Simulation summary

HgLaNiSi (Cmmm, No. 65), +1% (001) biaxial strain by DFT (PBE) => distance from silicon to the furthest atom in its first coordination sphere 2.511 Å, (001) out-of-plane strain -1.026 %
Co2Fe5 (Fmmm, No. 69) by MACE-MPA-0 (machine-learned potential) (remark: without LO-TO splitting) => ω_max(Γ) 277 1/cm
indium monosulfide (InS) (R3m, No. 160), lattice parameters set to InSe values by PBE+D3(BJ) => calculated band-gap energy 0.39 eV; vs experiment: unstrained InS (Pnnm): band gap = 1.9 eV (single crystal, 300 K, optical measurements)
Hf2O8TaZr (Amm2, No. 38), under uniaxial strain of -4.5% in the [010] direction by DFT (PBEsol) => unit-cell edge length a 3.659 Å, cell length b 6.814 Å, unit-cell parameter c 10.30 Å, ρ 9.792 g/cc, ⟨dNN⟩ 2.043 Å, minimum distance from Zr to its nearest neighbors 2.056 Å
zinc chromite (ZnCr2O4) (Fd-3m, No. 227), (001) plane strained biaxially by +2.4%, remaining dimensions unchanged by rigid-ion Morse (force field) (remark: not the ground state; without LO-TO splitting) => ω_max(Γ) 789 1/cm; vs experiment: unstrained ZnCr2O4 (cubic spinel, Fd-3m): highest zone-centre phonon = 688 cm⁻¹ (single crystal, 300 K, Raman scattering)
Cu2Te2Tl (I4/mmm, No. 139) by DFT (PBE) => unit-cell edge length a 4.028 Å, unit-cell parameter c 15.65 Å, ρ 7.673 g/cc, ⟨dNN⟩ 2.832 Å, minimum distance from Tl to its nearest neighbors 3.603 Å, distance from thallium to the furthest atom in its first coordination sphere 4.400 Å; vs experiment: c = 15.21 Å (single crystal, single-crystal X-ray diffraction)
ordered AlP0.2As0.8 (R3m, No. 160) by DFT (PBEsol) => lowest Γ-point phonon frequency excluding acoustic modes (imaginary reported as negative) 51.74 1/cm
ordered Sr0.5Ca0.5AlO3 (P4/mmm, No. 123) by DFT (PBEsol) => average DOS within approximately ±0.2 eV of the Fermi level 0.625 states/eV per atom
perovskite yttrium chromite, (001) plane strained biaxially by +3%, remaining dimensions unchanged by DFT (PBEsol) (remark: not the ground state) => ⟨dNN⟩ 2.060 Å, minimum distance from O to its nearest neighbors 2.008 Å, distance from oxygen to the furthest atom in its first coordination sphere 2.304 Å
zinc-blende cadmium sulfide (F-43m, No. 216) by DFT (PBEsol) => ρ 4.831 g/cc, ⟨dNN⟩ 2.526 Å, unit-cell edge length a 5.835 Å, average distance from the S site to its 4 nearest neighbors 2.526 Å; vs experiment: density = 4.82 g/cm³ (cubic), a = 5.832 Å (cubic, 300 K)
GeMgO5Ti (Amm2, No. 38), -1.2% (010) biaxial strain by r2SCAN+rVV10 => electron effective mass 1.15 m_e
Al3AsPSb (Cm, No. 8) by DFT (PBE) => ρ 3.472 g/cc, ⟨dNN⟩ 2.468 Å, unit-cell edge length a 13.61 Å, cell length b 4.117 Å, unit-cell parameter c 11.63 Å, lattice parameter β (conventional cell) 115.1 °